orthorhombic ordered Mg$_{0.5}$Cd$_{0.5}$S (Pna2$_{1}$), start: r²SCAN / G₀W₀@r2SCAN / minimum direct band gap E$_{g}$ (G0W0 on r2SCAN): 3.91 eV / r2SCAN-based G0W0 direct–fundamental gap difference: 0.00 eV
BeAl2C2 (P3m1) / G₀W₀@r2SCAN / minimum direct band gap E$_{g}$ (G0W0 on r2SCAN): 4.25 eV / r2SCAN-based G0W0 direct–fundamental gap difference: 1.94 eV
orthorhombic strontium hafnate (Pnma) / G₀W₀@r2SCAN / minimum direct band gap E$_{g}$ (G0W0 on r2SCAN): 6.56 eV / r2SCAN-based G0W0 direct–fundamental gap difference: 0.04 eV [experiment: SrHfO3 (Pnma): band gap 6.1 eV (film, spectroscopic ellipsometry)]
hexagonal sodium peroxide (P-62m), start: r²SCAN / G₀W₀@r2SCAN / minimum direct band gap E$_{g}$ (G0W0 on r2SCAN): 6.51 eV / r2SCAN-based G0W0 direct–fundamental gap difference: 0.46 eV
GaSiTe (R-3m), start: r²SCAN / G₀W₀@r2SCAN / minimum direct band gap E$_{g}$ (G0W0 on r2SCAN): 1.91 eV / r2SCAN-based G0W0 direct–fundamental gap difference: 0.44 eV
orthorhombic TaRhO$_{4}$ (Cmm2), start: r²SCAN / G₀W₀@r2SCAN / minimum direct band gap E$_{g}$ (G0W0 on r2SCAN): 1.48 eV / r2SCAN-based G0W0 direct–fundamental gap difference: 0.04 eV
B4O3N2 (Cmcm), start: r²SCAN / G₀W₀@r2SCAN / minimum direct band gap E$_{g}$ (G0W0 on r2SCAN): 7.86 eV / r2SCAN-based G0W0 direct–fundamental gap difference: 0.07 eV
trigonal Mg$_{2}$PI (P-3m1), start: r²SCAN / G₀W₀@r2SCAN / minimum direct band gap E$_{g}$ (G0W0 on r2SCAN): 4.13 eV / r2SCAN-based G0W0 direct–fundamental gap difference: 0.34 eV
MgSc2O4 (Fd-3m), start: r²SCAN / G₀W₀@r2SCAN / minimum direct band gap E$_{g}$ (G0W0 on r2SCAN): 6.81 eV / r2SCAN-based G0W0 direct–fundamental gap difference: 0.00 eV
calcite-type gallium borate (R-3c), start: r²SCAN / G₀W₀@r2SCAN / minimum direct band gap E$_{g}$ (G0W0 on r2SCAN): 7.27 eV / r2SCAN-based G0W0 direct–fundamental gap difference: 0.00 eV
orthorhombic MgK$_{2}$Se$_{2}$ (Ibam), start: r²SCAN / G₀W₀@r2SCAN / minimum direct band gap E$_{g}$ (G0W0 on r2SCAN): 4.72 eV / r2SCAN-based G0W0 direct–fundamental gap difference: 0.25 eV
orthorhombic BeMgI$_{4}$ (I222), start: r²SCAN / G₀W₀@r2SCAN / minimum direct band gap E$_{g}$ (G0W0 on r2SCAN): 6.18 eV / r2SCAN-based G0W0 direct–fundamental gap difference: 0.00 eV
rhombohedral Sn$_{3}$Pb$_{7}$Au$_{3}$Pt$_{7}$Sc$_{3}$Th$_{7}$ (R3m), start: r²SCAN / G₀W₀@r2SCAN / minimum direct band gap E$_{g}$ (G0W0 on r2SCAN): 0.60 eV / r2SCAN-based G0W0 direct–fundamental gap difference: 0.09 eV
monoclinic In$_{4}$Cd$_{2}$Li$_{3}$NaS$_{10}$ (P2$_{1}$), start: r²SCAN / G₀W₀@r2SCAN / minimum direct band gap E$_{g}$ (G0W0 on r2SCAN): 3.52 eV / r2SCAN-based G0W0 direct–fundamental gap difference: 0.00 eV
monoclinic GaTaNa$_{10}$P$_{6}$ (Cm) / G₀W₀@r2SCAN / minimum direct band gap E$_{g}$ (G0W0 on r2SCAN): 2.37 eV / r2SCAN-based G0W0 direct–fundamental gap difference: 0.10 eV
tetragonal BiMgK (P4/nmm), start: r²SCAN / G₀W₀@r2SCAN / minimum direct band gap E$_{g}$ (G0W0 on r2SCAN): 1.32 eV / r2SCAN-based G0W0 direct–fundamental gap difference: 0.00 eV [experiment: band gap 0.02 eV (single crystal, 5.2 K, scanning tunnelling spectroscopy)]
tetragonal TaAcO$_{4}$ (I4$_{1}$/a) / G₀W₀@r2SCAN / minimum direct band gap E$_{g}$ (G0W0 on r2SCAN): 7.08 eV / r2SCAN-based G0W0 direct–fundamental gap difference: 0.00 eV
monoclinic ordered Ba$_{0.5}$Sr$_{0.5}$O$_{2}$ (C2/m), start: r²SCAN / G₀W₀@r2SCAN / minimum direct band gap E$_{g}$ (G0W0 on r2SCAN): 5.23 eV / r2SCAN-based G0W0 direct–fundamental gap difference: 0.00 eV
tetragonal MgCa$_{3}$TeSe$_{3}$ (P4/mmm), start: r²SCAN / G₀W₀@r2SCAN / minimum direct band gap E$_{g}$ (G0W0 on r2SCAN): 3.76 eV / r2SCAN-based G0W0 direct–fundamental gap difference: 0.54 eV
monoclinic potassium molybdate (C2/m) / G₀W₀@r2SCAN / minimum direct band gap E$_{g}$ (G0W0 on r2SCAN): 7.63 eV / r2SCAN-based G0W0 direct–fundamental gap difference: 0.21 eV
HfCl2 (P63/mmc), start: r²SCAN / G₀W₀@r2SCAN / minimum direct band gap E$_{g}$ (G0W0 on r2SCAN): 2.41 eV / r2SCAN-based G0W0 direct–fundamental gap difference: 0.90 eV
tetragonal ordered Ge$_{0.125}$Si$_{0.875}$ (I-42m), start: r²SCAN / G₀W₀@r2SCAN / minimum direct band gap E$_{g}$ (G0W0 on r2SCAN): 1.37 eV / r2SCAN-based G0W0 direct–fundamental gap difference: 0.13 eV
Sr2VO4I (Pbcm), start: r²SCAN / G₀W₀@r2SCAN / minimum direct band gap E$_{g}$ (G0W0 on r2SCAN): 5.54 eV / r2SCAN-based G0W0 direct–fundamental gap difference: 0.02 eV
monoclinic ScTlSiSeS$_{3}$ (P2$_{1}$), start: r²SCAN / G₀W₀@r2SCAN / minimum direct band gap E$_{g}$ (G0W0 on r2SCAN): 3.56 eV / r2SCAN-based G0W0 direct–fundamental gap difference: 0.08 eV